Calculations on dinickel boride [P-62m, No. 189] with N12 yield a mean atomic volume of 9 Å^3/atom. As measured, Ni2B (I4/mcm) has a volume of 8.82 Å³/atom (diffraction).
With DFT-HSE06, we obtain for CoIrV [P6_3/mmc, No. 194] (ε_biax = -1.5% in the (0001) plane) a mean atomic volume of 12 Å^3/atom.
Calculations on Zn2GaPN4 [I-4] with DFT-r2SCAN yield a lowest optical phonon frequency at Γ (imaginary shown as negative) of 174.4 cm-1.
Calculations on Al7Ir [Cmmm, No. 65] with DFT-r2SCAN yield a crystallographic density D_x of 5.267 g/cm3, an average distance from each atom to its closest neighbor of 2.738 angstrom, an a of 5.476 angstrom, a lattice parameter b of 7.811 angstrom, a cell parameter along the c axis of 5.619 angstrom and an average nearest-neighbor distance at the 12-coordinate Ir site of 2.759 angstrom.
Calculations on LaAcCs2TeS3 [Pm, No. 6] with MACE-MPA-0+D3(BJ) (machine-learned potential) yield a formation energy from the elements of -1.8 eV per atom.
With DFT-PBEsol, we obtain for Mg2Zn3CdSe4Te2 [P1] a crystallographic density D_x of 4.860 g/cm3, an average distance from each atom to its closest neighbor of 2.510 angstrom, an a of 7.273 angstrom, a lattice parameter b of 7.282 angstrom, a cell parameter along the c axis of 7.308 angstrom and an avg. distance from Zn to its 4 NNs of 2.525 angstrom.
With DFT-r2SCAN, we obtain for ZnVCaF6 [P312, No. 149] ((0001) biaxial strain, ε_∥ = +3.6%, ε_⊥ = 0) (remark: without LO-TO splitting) a top zone-centre optical mode of 407 cm-1.
Calculations on SnGeS4 [I-4] (+4.5% biaxial strain in the (100) plane, other dimensions held) with DFT-PBEsol yield an elastic strain energy of 14.40 meV per atom and a direction-averaged in-plane stress σ_ip (positive for tension) of 1.816 GPa.
With DFT (LDA), we obtain for titanium trisulfide [Cmcm, No. 63] (ε_biax = -0.75% in the (010) plane) an elastic strain energy of 0.993 meV per atom and a direction-averaged in-plane stress σ_ip (positive for tension) of -1.217 GPa.
Calculations on AlLuCO [R-3m, No. 166] with DFT-PBEsol yield a lowest optical phonon frequency at Γ (imaginary shown as negative) of 75.95 cm-1, an average ε_∞ of 8.575 and a static refractive index n(0) averaged over directions of 2.928.
Calculations on PtV [P4/mmm, No. 123] (ε_biax = +3% in the (100) plane) with DFT-HSE06 yield a mean density of states in a window of roughly ±0.2 eV centred on E_F of 0.455 states/eV per atom, an average electron speed at the Fermi level of 6.693 10⁵ m/s, an elastic strain energy of 47.92 meV per atom and a direction-averaged in-plane stress σ_ip (positive for tension) of 17.35 GPa.
Calculations on HgMnIn2F6 [Fm-3m, No. 225] with DFT-r2SCAN (remark: without LO-TO splitting) yield a top zone-centre optical mode of 585 cm-1.
Calculations on In4IrCoSr2 [Amm2, No. 38] with HSEsol yield a mean density of states in a window of roughly ±0.2 eV centred on E_F of 0.493 states/eV per atom.
With r2SCAN+D3(BJ)-ATM, we obtain for VAl3O4Cl4 [Fmm2, No. 42] a net spin moment of 0.2 μB/atom.
With DFT-r2SCAN, we obtain for Ru2LaSiAs [I4mm, No. 107] (at 2 gigapascals) a volumetric change of -1.548 %.
With rev-vdW-DF2, we obtain for HfTeCl2 [R3m] (remark: without LO-TO splitting) a top zone-centre optical mode of 330 cm-1.
With DFT-r2SCAN, we obtain for BaLu2ZnSe5 [I4/mcm] a formation energy from the elements of -1.8 eV per atom.
With DFT (LDA), we obtain for NbCoCuAl [F-43m] a mean atomic volume of 13 Å^3/atom.
With DFT-HSE06, we obtain for Al2Pt3La [P6/mmm, No. 191] (applied [0001]–[11-20] shear of +2.25%) a mean density of states in a window of roughly ±0.2 eV centred on E_F of 0.297 states/eV per atom, an elastic strain energy of 2.161 meV per atom and a tangential stress of 1.695 GPa.
Calculations on HgAgNaGeSSe3 [P1, No. 1] (ε_biax = -1% in the (010) plane) with DFT-PBEsol yield an elastic strain energy of 0.381 meV per atom and a direction-averaged in-plane stress σ_ip (positive for tension) of -0.204 GPa.
Calculations on LiNbO3-type zinc metastannate [R3c, No. 161] (ε_biax = +1% in the (11-20) plane) with rigid-ion Morse (force field) yield an elastic strain energy of 2.284 meV per atom and a direction-averaged in-plane stress σ_ip (positive for tension) of 3.261 GPa.
With r2SCAN+D3(BJ), we obtain for ZrTiGeSi3 [C2] a mean atomic volume of 15 Å^3/atom.
Calculations on Cu2Zr2GeSiP2 [P-4m2, No. 115] with DFT-PBEsol yield an intrinsic resistivity at 300 K of 16 uOhm cm.
With DFT-HSE06, we obtain for Ga4LaBa [P6/mmm, No. 191] a calculated E_g of 0.0 eV.
With DFT-PBEsol, we obtain for CdZnSnSe4 [I-4] (+2% biaxial strain in the (001) plane) a calculated E_g of 0.8 eV.
Calculations on ScYNaKTe4 [P2/m, No. 10] with PET-MAD-S 1.6+D3(BJ) (machine-learned potential) yield a mean atomic volume of 32 Å^3/atom.
Calculations on AlGa2Zr [I-4m2, No. 119] with DFT-r2SCAN yield a formation energy from the elements of -0.5 eV per atom.
Calculations on Zn2CdHgS3Se [Pm] with DFT-r2SCAN yield a formation energy from the elements of -0.7 eV per atom.
With PET-MAD-S 1.6+D3(BJ) (machine-learned potential), we obtain for wurtzite InAs [P63mc] (+1.6% uniaxial strain along [0001]) a mean atomic volume of 28 Å^3/atom. When unstrained InAs (F-43m) is measured, the volume is 27.79 Å³/atom (diffraction).
With AM05, we obtain for Cu4Au [I4/m, No. 87] a mean density of states in a window of roughly ±0.2 eV centred on E_F of 0.293 states/eV per atom.
Calculations on antifluorite Mg2Ge [Fm-3m] with DFT-HSE06 yield a calculated minimum direct band gap of 1.826 eV. As measured, Mg2Ge (Fm-3m) has a smallest direct gap of 1.64 eV.
Calculations on Sc4CaSrO8 [F-43m, No. 216] with r2SCAN+D3(BJ) yield a calculated E_g of 4.2 eV.